Formula	Space group	System	Method	Remark	Result	experiment
monoclinic GeN4SiZn2	Pc	under biaxial strain of +1% in the (100) plane, other dimensions fixed	PBE	-	hole eff. mass (directional harmonic avg.) 0.692 m_e; strain energy Es 2.550 meV per atom; mean in-plane normal stress in the tension-positive convention 4.218 GPa	-
tetragonal Al2LuO6Sc	I-42m	in the LaScAl2O6 lattice	PBEsol	-	lowest Γ-point phonon frequency excluding acoustic modes (imaginary reported as negative) -248.3 cm^-1	-
orthorhombic AsGaInSb	Pmm2	under biaxial strain of +1.5% in the (001) plane	PBEsol	-	cell volume per atom 28.7 Å³/atom	-
orthorhombic BiK2O6Ta	Amm2	-	r²SCAN	-	formation enthalpy -2.08 eV/atom	-
cubic perovskite CoO3Sr	-	spin-unpolarized	PBEsol	doubtful	DOS within ~0.4 eV of EF 1.294 states/eV per atom	-
SnC	P63mc	-	HSE06@PBE	-	calculated E_gap 1.66 eV	-
rhombohedral AlBi2FeO6	R-3	under biaxial strain of -2% in the (0001) plane	PBEsol	doubtful	electron effective mass 2.81 m_e	-
wurtzite ZnS	P63mc	-3% uniaxial strain along [11-20]	PBEsol	-	average lateral strain 0.868 %	-
cubic Sn	Pm-3m	under an applied pressure of 1 GPa	PBE	-	cell volume per atom 28.9 Å³/atom	Sn (I41/amd) at ambient pressure: volume 27.05 Å³/atom (diffraction)
cubic CsGeI3	Pm-3m	in the CsSnI3 lattice	PBE0	-	calculated minimum direct band gap 2.056 eV	unstrained CsGeI3 (R3m): band gap 1.63 eV
Ge7Si	Amm2	+2.25% shear strain between [001] and [100]	PBE	-	lowest Γ-point phonon frequency excluding acoustic modes (imaginary reported as negative) 58.81 cm^-1	-
hexagonal Cr2PSb	P-6m2	in the Cr2PAs lattice	PBE	-	average nearest-neighbour interatomic distance 2.417 Å; average distance from the Sb site to its 6 nearest neighbors 2.569 Å	-
Ti5VO10	Amm2	-	PBEsol	-	DOS within ~0.4 eV of EF 0.585 states/eV per atom; spin polarisation near the Fermi level 51.55 %	-
trigonal MgO4Zn3	P3m1	-	PBE	-	lowest Γ-point phonon frequency excluding acoustic modes (imaginary reported as negative) 72.51 cm^-1	-
orthorhombic HfO3Sr	Cmcm	-	MS2	doubtful: it includes the strain energy of another functional's geometry	ΔE relative to P4/mbm -7.44 meV per atom	-
hexagonal close-packed Re	-	-	MACE-MPA-0 (machine-learned potential)	without LO-TO splitting	ω_max(Γ) 111 cm^-1	-
LiCuB2C2	Imm2	-	PBEsol	-	cell volume per atom 8.1 Å³/atom	-
Sc4InN5	Immm	-	PBEsol	-	cell volume per atom 11.5 Å³/atom	-
BiSbTe3	-	2D sheet	PBE0@PBE	-	calculated E_gap 1.76 eV	-
monoclinic FeH4MnO4	P2/m	-	LDA	not the ground state	net magnetization 0.90 μ_B/atom	-
LaAlO3	P3m1	-	HSEsol	-	calculated E_gap 2.56 eV	LaAlO3 (amorphous): band gap 5.6 eV
rhombohedral CdHgSeTe	R3m	under an applied pressure of 2 GPa	LDA	without LO-TO splitting	ω_max(Γ) 180 cm^-1	-
cubic CaO3Ti	Pm-3m	under biaxial strain of +2% in the (001) plane, other dimensions fixed	HSEsol	-	calculated E_gap 3.17 eV	unstrained CaO3Ti (Pnma): band gap 3.5 eV (approximate value)
tetragonal BaCuO4Pb	I4mm	under biaxial strain of +2.25% in the (100) plane	PBEsol	doubtful	mean in-plane normal stress in the tension-positive convention 3.321 GPa	-
orthorhombic O8Ru3W	Pmmm	-	PBEsol	-	cell volume per atom 10.6 Å³/atom	-
trigonal GeSe6Sn2	P-31m	-	LDA	-	second-order elastic constant C33 31.26 GPa; second-order elastic constant C44 9.52 GPa; Poisson's ratio (Hill) 0.273	-
w-BN	P63mc	+1% axial strain in the [0001] direction	GW (G₀W₀@PBE)	-	calculated minimum direct band gap 10.28 eV	BN (hexagonal (layered), P63/mmc): smallest direct gap 6.42 eV (film, 300 K, photocurrent excitation spectroscopy)
hexagonal AlCu2InPt2	P-6m2	-	PBE	-	electronic density of states at the Fermi level N(EF) 0.295 states/eV per atom	-
PbGeC2	P-4m2	+1% uniaxial strain along [110]	PBE+D3	-	lowest Γ-point phonon frequency excluding acoustic modes (imaginary reported as negative) 140.1 cm^-1	-
tetragonal AgCuS	P4/nmm	under biaxial strain of +3.6% in the (100) plane	PBEsol	-	calculated E_gap 0.00 eV	unstrained AgCuS (room-temperature orthorhombic (beta), Cmc21): band gap 1.25 eV (powder, 300 K, diffuse reflectance)
tetragonal InN4ScY2	I-4m2	-	r²SCAN	doubtful	hole eff. mass (directional harmonic avg.) 0.451 m_e	-
monoclinic CdIn2Se2Te2	C2	-3% axial strain in the [100] direction	PBEsol+D3(BJ)	-	electron effective mass 0.07 m_e	-